Crystal & Symmetry & Case & Functional & Remark & Result & expt. \\
\hline
fluorite-type purple gold & - & - & DFT-PBEsol & - & cell length a 6.012 Å; mass density 7.672 g/cm³; mean nearest-neighbour distance 2.603 Å & a = 6 Å (fluorite, 298 K), density = 7.5 g/cm³ (C1) \\
KOs$_2$S$_6$ & #227 & at 2 GPa & DFT-r2SCAN & - & cell length a 11.81 Å; mass density 4.940 g/cm³; mean nearest-neighbour distance 2.440 Å; shortest K–X distance (X in the first shell) 3.420 Å; maximum distance from K to its first-shell neighbors 3.420 Å; relative volume change -3.775 % & - \\
α-MoSi2 & I4/mmm & +1.6% uniaxial strain along [110] & DFT-PBE & - & cell length a 3.241 Å; unit cell dimension c 7.855 Å; mass density 6.125 g/cm³; mean nearest-neighbour distance 2.598 Å; shortest Si–X distance (X in the first shell) 2.589 Å; maximum distance from Si to its first-shell neighbors 2.671 Å & unstrained MoSi2 (C11b, I4/mmm): a = 3.2, c = 7.86 Å; unstrained MoSi2 (tetragonal C11, I4/mmm): density = 6.3 g/cm³ (directly measured) \\
GaAl5P3As3 & P3m1 & - & DFT-r2SCAN & - & cell length a 3.939 Å; unit cell dimension c 19.30 Å; mass density 3.343 g/cm³; mean nearest-neighbour distance 2.395 Å & - \\
BaZrO2 & R3m & - & DFT-PBE & - & cell length a 3.745 Å; unit cell dimension c 20.74 Å; mass density 5.153 g/cm³; mean nearest-neighbour distance 2.183 Å; shortest Ba–X distance (X in the first shell) 2.629 Å; maximum distance from Ba to its first-shell neighbors 2.629 Å & - \\
HfPtSi & F-43m & at 16 GPa & DFT-PBE & - & cell length a 5.942 Å; mass density 12.72 g/cm³; mean nearest-neighbour distance 2.573 Å & - \\
Ti$_5$NbC$_3$N$_3$ & #8 & - & DFT-r2SCAN & - & cell length a 10.13 Å; lattice parameter b 3.048 Å; unit cell dimension c 8.646 Å; mass density 5.646 g/cm³; mean nearest-neighbour distance 2.117 Å; ∠(a, c) of the conventional cell 115.3 deg & - \\
Ca$_2$TiMnO$_6$ & #123 & - & DFT-PBE & not the ground state & cell length a 3.831 Å; unit cell dimension c 7.607 Å; mass density 4.150 g/cm³; mean nearest-neighbour distance 2.044 Å & - \\
Ga$_3$PAs$_2$ & #9 & +1.5% biaxial strain in the (010) plane & DFT-r2SCAN & - & cell length a 6.950 Å; lattice parameter b 11.78 Å; unit cell dimension c 6.949 Å; mass density 4.829 g/cm³; mean nearest-neighbour distance 2.407 Å; shortest P–X distance (X in the first shell) 2.378 Å & - \\
CrNiAs & #189 & -3.6% biaxial strain in the (0001) plane & DFT-PBE & - & cell length a 5.992 Å; unit cell dimension c 3.750 Å; mass density 7.931 g/cm³; mean nearest-neighbour distance 2.365 Å; shortest Cr–X distance (X in the first shell) 2.476 Å; maximum distance from Cr to its first-shell neighbors 2.860 Å & unstrained CrNiAs (P-62m): a = 6.102, c = 3.654 Å (diffraction) \\
W$_3$MoS$_3$Se$_5$ & #156 & -2% uniaxial strain along [11-20] & PBE+D3(BJ) & - & cell length a 3.224 Å; unit cell dimension c 25.14 Å; mass density 8.457 g/cm³; mean nearest-neighbour distance 2.462 Å; shortest Se–X distance (X in the first shell) 2.516 Å; maximum distance from Se to its first-shell neighbors 2.540 Å & - \\
bismuth monotelluride & #164 & +2.4% biaxial strain in the (0001) plane & PBE+D3(BJ) & - & cell length a 4.532 Å; unit cell dimension c 23.20 Å; mass density 8.130 g/cm³; mean nearest-neighbour distance 3.123 Å; shortest Te–X distance (X in the first shell) 3.094 Å; maximum distance from Te to its first-shell neighbors 3.271 Å & unstrained BiTe (P-3m1): a = 6.47 Å (298 K); unstrained BiTe (tsumoite, hexagonal, P-3m1): density = 8.16 g/cm³ \\
TbSmFe$_2$B$_8$ & #139 & - & DFT-PBE & - & cell length a 7.609 Å; unit cell dimension c 8.574 Å & - \\
Hf$_2$TiSiO$_8$ & #35 & -2% biaxial strain in the (100) plane & DFT-PBE & - & cell length a 6.600 Å; lattice parameter b 6.483 Å; unit cell dimension c 5.985 Å; mass density 7.274 g/cm³; mean nearest-neighbour distance 1.882 Å; shortest Si–X distance (X in the first shell) 1.804 Å & - \\
GeNi$_4$O$_7$ & #173 & - & PBE+U & - & cell length a 7.761 Å; unit cell dimension c 4.818 Å & - \\
Ta$_2$Nb$_2$CN$_3$ & #123 & at 6 GPa & DFT-r2SCAN & - & cell length a 4.400 Å; unit cell dimension c 4.396 Å; mass density 11.74 g/cm³; mean nearest-neighbour distance 2.198 Å; shortest Ta–X distance (X in the first shell) 2.198 Å; maximum distance from Ta to its first-shell neighbors 2.200 Å & - \\
Si$_6$Ge$_3$CSn$_2$ & #8 & -1.5% biaxial strain in the (001) plane & DFT-r2SCAN & - & cell length a 16.74 Å; lattice parameter b 3.839 Å; unit cell dimension c 7.891 Å; mass density 4.274 g/cm³; mean nearest-neighbour distance 2.270 Å; shortest Ge–X distance (X in the first shell) 2.052 Å & - \\
Na$_2$NiCl$_4$ & #141 & spins ferromagnetic & DFT-PBEsol & - & cell length a 7.771 Å; unit cell dimension c 10.46 Å; mass density 2.592 g/cm³; mean nearest-neighbour distance 2.386 Å & - \\
Ti$_5$Se$_4$ & #87 & -0.75% biaxial strain in the (001) plane & DFT-r2SCAN & - & cell length a 9.607 Å; unit cell dimension c 3.512 Å; mass density 5.688 g/cm³; mean nearest-neighbour distance 2.589 Å; shortest Ti–X distance (X in the first shell) 2.579 Å; maximum distance from Ti to its first-shell neighbors 2.838 Å & - \\
HfZr & P-6m2 & -1.5% biaxial strain in the (0001) plane & DFT-r2SCAN & - & cell length a 3.169 Å; unit cell dimension c 5.147 Å; mass density 10.00 g/cm³; mean nearest-neighbour distance 3.158 Å; shortest Zr–X distance (X in the first shell) 3.158 Å; maximum distance from Zr to its first-shell neighbors 3.169 Å & - \\
Ruddlesden-Popper Sr$_2$HfO$_4$ & - & - & DFT-PBE & - & cell length a 4.115 Å; unit cell dimension c 12.83 Å; mass density 6.388 g/cm³; mean nearest-neighbour distance 2.173 Å & - \\
CuGaBr4 & C2/m & +1% uniaxial strain along [010] & PBE+D3(BJ) & doubtful & cell length a 12.42 Å; average lateral strain -0.383 % & - \\
VTaO$_4$ & #109 & +2% biaxial strain in the (001) plane & DFT-PBEsol & - & cell length a 6.759 Å; unit cell dimension c 5.849 Å; mass density 7.355 g/cm³; mean nearest-neighbour distance 1.984 Å; shortest V–X distance (X in the first shell) 1.999 Å; maximum distance from V to its first-shell neighbors 2.013 Å & - \\
RhCuAl$_4$ & #123 & at 2.5 GPa & DFT-PBEsol & - & cell length a 4.208 Å; unit cell dimension c 5.443 Å; mass density 4.726 g/cm³; mean nearest-neighbour distance 2.505 Å & - \\
silver aluminium telluride & #166 & - & DFT-PBE & - & cell length a 4.090 Å; unit cell dimension c 20.76 Å; mass density 6.461 g/cm³; mean nearest-neighbour distance 2.889 Å & - \\
barium metasilicate & #38 & +1% biaxial strain in the (001) plane & DFT-PBEsol & - & cell length a 3.224 Å; lattice parameter b 6.397 Å; unit cell dimension c 6.464 Å; mass density 5.317 g/cm³; mean nearest-neighbour distance 1.870 Å; shortest O–X distance (X in the first shell) 1.621 Å & unstrained BaSiO3 (orthorhombic, P212121): density = 4.399 g/cm³ (298 K) \\
ErFeGe$_2$O$_7$ & #12 & - & PBE+U & - & cell length a 10.81 Å; lattice parameter b 8.702 Å; unit cell dimension c 6.669 Å; ∠(a, c) of the conventional cell 116.6 deg & - \\
collinsite (Ca$_2$MgH$_4$P$_2$O$_{10}$) & - & - & DFT-PBEsol & - & cell length a 5.442 Å; lattice parameter b 5.704 Å; unit cell dimension c 6.782 Å; mass density 2.983 g/cm³; mean nearest-neighbour distance 1.485 Å; shortest Ca–X distance (X in the first shell) 2.361 Å & a = 5.734, b = 6.78, c = 5.441 Å (single crystal, single-crystal diffractometry, on the paper's own axes), density = 2.99 g/cm³ (collinsite, single crystal, measured specific gravity, may contain some Fe) \\
Au$_2$In$_3$Sn & #160 & +1% uniaxial strain along [1-100] & DFT-PBEsol & - & cell length a 4.671 Å; unit cell dimension c 22.75 Å; mass density 10.00 g/cm³; mean nearest-neighbour distance 2.830 Å; shortest In–X distance (X in the first shell) 2.814 Å; maximum distance from In to its first-shell neighbors 2.882 Å & - \\
Lu$_3$Mn$_3$Ga$_2$Si & #174 & no spin & DFT-PBEsol & - & cell length a 6.317 Å; unit cell dimension c 4.334 Å; mass density 9.504 g/cm³; mean nearest-neighbour distance 2.550 Å & - \\
orthorhombic La-123 & - & at 10 GPa & DFT-r2SCAN & - & cell length a 3.808 Å; lattice parameter b 3.855 Å; unit cell dimension c 11.39 Å; mass density 7.109 g/cm³; mean nearest-neighbour distance 2.066 Å; shortest O–X distance (X in the first shell) 1.829 Å & Ba2LaCu3O7 (La-123 structure, Pmmm): a = 3.923, c = 11.782 Å (X-ray diffraction, on the paper's own axes) \\
Sm2Co12TlSn11 & P-6m2 & - & DFT-PBE & - & cell length a 5.413 Å; unit cell dimension c 17.28 Å & - \\